Computed values

nickel monosilicide (space group Pnma), same cell size and shape as TiSi by MS2 => density of states N(E) averaged over approximately EF ± 0.4 eV 0.555 states/eV per atom
PbSnO₂ (space group P4mm) by rev-vdW-DF2 => volume per atom 19.0 Å3/atom
antimony trisulfide, sheet, +1% in-plane biaxial strain by DFT-PBE => strain energy per atom 0.459 meV per atom, average in-plane stress σ2D (+ tensile, − compressive) 0.472 N/m
C15 Laves phase TaV₂, (001) in-plane biaxial strain of +1.2% by DFT-PBE => density of states N(E) averaged over approximately EF ± 0.2 eV 1.331 states/eV per atom, strain energy per atom 2.428 meV per atom, average of the two in-plane principal stresses (tension taken as positive) 2.313 GPa
FePt2Ni9 (space group P4/mmm), -2% uniaxial strain along [001] by EAM (force field) => volume per atom 11.2 Å3/atom
PtSi (space group Pm-3m) by DFT-PBE => formation energy -0.20 eV per atom; vs experimental value: PtSi (Pnma): formation enthalpy = -120 kJ/mol (298.15 K)
Pt₃CoSiGe₃ (space group Pm) by PET-OMat-S (machine-learned potential) => formation energy -0.46 eV per atom
Mo4S4SeTe3 (space group Pm) by optB88-vdW (remark: doubtful: it includes the strain energy of another functional's geometry) => formation energy -0.66 eV per atom
ordered K₀.₅Li₀.₅Ta₀.₅Nb₀.₅O₃ (space group R3) by DFT-PBE => calculated lowest direct band-gap energy E_dir 2.711 eV
ordered Cd₀.₅Zn₀.₅F₂ (space group Cmmm) by PET-MAD-S 1.6+D3(BJ) (machine-learned potential) => volume per atom 13.2 Å3/atom
Hf₂PtNiGe₂ (space group P4̄m2), (001) in-plane biaxial strain of +2% by PET-MAD-S 1.6 (machine-learned potential) => volume per atom 18.2 Å3/atom
gray selenium, +3% biaxial strain in (0001), no Poisson relaxation by r2SCAN+D3(BJ) => calculated lowest direct band-gap energy E_dir 1.441 eV; vs experimental value: unstrained Se (P3221): smallest direct gap = 1.95 eV (at an unstated temperature)
cobalt aluminide (space group P2₁3), +1% uniaxial deformation along [001] by DFT-r2SCAN => volume per atom 11.9 Å3/atom
tetragonal bismuth oxychloride by DFT (LDA) => volume per atom 17.7 Å3/atom; vs experimental value: volume = 18.59 Å³/atom (diffraction)
ordered Hf₀.₂₅Zr₀.₇₅Se₂ (space group P4̄m2) by SevenNet-l3i5+D3(BJ) (machine-learned potential) => volume per atom 23.6 Å3/atom
Mg₆SSe₄Te (space group P3m1) by PET-OMat-S (machine-learned potential) => lowest zone-center optical phonon frequency (negative if imaginary) 26.24 cm-1